First-principles data

Crystal  Space group  Case  Functional  Remark  Result  experiment
Pt2Ni3Cu5  C2/m  uniaxially strained by -3% along [100]  DFT-PBE  -  longest distance from Ni to its first shell of neighbours 2.687 Å; mean transverse strain 1.018 %  -
HfPtSSe3  -  isolated sheet, biaxial in-plane strain ε = +2%  DFT-PBE  doubtful  ionization energy 5.55 eV  -
BiSbTe3  R3m  at 3 GPa  DFT (LDA)  -  calculated band gap 0.00 eV  -
Sc2Ge2Te5  P-3m1  (0001) in-plane biaxial strain of +1.5%  rev-vdW-DF2  -  volume 29.1 Å³ per atom  -
PdCuSn2  P-3m1  -  SevenNet-0 (machine-learned potential)  -  elastic constant C44 30.50 GPa; Poisson's ratio (Hill average) 0.419  -
Ni6GaAl  P4/mmm  at 4.5 GPa  AM05  doubtful: the average over energy may be far from the value at the Fermi level itself, and can even change the other way  density of states within about 0.2 eV of the Fermi level 1.019 states/eV per atom  -
Cd3BN3  P4/mmm  uniaxial [100] strain of +2%, laterally clamped  SevenNet-l3i5 (machine-learned potential)  -  energy relative to the unstrained cell 2.536 meV/atom; uniaxial stress, positive in tension 2.861 GPa  -
wurtzite beryllium telluride  P6_3mc  -  PBE+D2  -  shear modulus (Hill average) 46.03 GPa; Young's modulus (Hill average) 112.4 GPa; elastic constant C11 133.2 GPa; elastic constant C12 40.18 GPa; elastic constant C13 25.42 GPa  -
beta-SnS  Cmcm  +1.6% uniaxial strain along [001]  rev-vdW-DF2  -  volume 24.3 Å³ per atom  unstrained SnS (Pnma): volume 24.54 Å³/atom (diffraction)
Br2Cl3F3  Cm  -  PET-MAD-S 1.6+D3(BJ) (machine-learned potential)  -  formation energy -0.54 eV per atom  -
A-type yttrium oxide  P-3m1  -  DFT-PBE  -  electron effective mass 0.80 electron masses  -
Ag3In  P-3m1  (0001) in-plane biaxial strain of -1.2%  DFT (r2SCAN)  -  volume 18.6 Å³ per atom  unstrained Ag3In (Pm-3m): volume 17.79 Å³/atom (diffraction)
TiSiO4  P2  -1.6% uniaxial strain along [010]  rigid-ion Morse (force field)  -  volume 15.3 Å³ per atom  -
δ-molybdenum mononitride  P6_3mc  uniaxially strained by -1% along [1-100]  DFT-PBEsol  -  volume 9.8 Å³ per atom  unstrained MoN (P63mc): volume 10.01 Å³/atom (diffraction)
yttrium orthoaluminate (YAlO3)  R-3c  -  DFT-PBE  -  electron effective mass 1.07 electron masses  -
MgZnSe2  P3m1  -  SevenNet-l3i5+D3(BJ) (machine-learned potential)  -  elastic constant C44 11.89 GPa  -
InGaAl2As2Sb2  Pm  (001) in-plane biaxial strain of -2.4%  HSE03  doubtful: the step to a band edge, which was taken from another method's bands, may not hold here  calculated band gap 0.00 eV  -
δ-tungsten mononitride  P-6m2  -  MACE-MPA-0 (machine-learned potential)  -  bulk modulus 501 GPa  bulk modulus 342 GPa (powder, hydrostatic volume compression)
CuInGeSe4  I-4  -  DFT-PBEsol  -  volume 24.8 Å³ per atom  -
TaAs  I41md  -  MS2  -  formation energy -0.61 eV per atom  -
barium tritelluride (BaTe3)  P-42_1m  -  vdW-DF2  -  elastic constant C33 46.27 GPa; elastic constant C44 14.25 GPa; Poisson's ratio (Hill average) 0.284; longitudinal speed of sound in a polycrystal 2.908 km/s; transverse speed of sound in a polycrystal 1.597 km/s; elastic Debye temperature 154.2 K  -
Si5C4Ge  I-4m2  uniaxially strained by +0.5% along [001]  DFT (r2SCAN)  -  volume 12.0 Å³ per atom  -
CaFe2PbO6  P4/mmm  -  AM05  -  density of states within about 0.2 eV of the Fermi level 0.223 states/eV per atom; spin polarisation near the Fermi level -23.05 %; largest spin moment on one atom 2.928 μB  -
Fe8Co7Ni  P4/mmm  -  MEAM (force field)  -  bulk modulus 210 GPa  -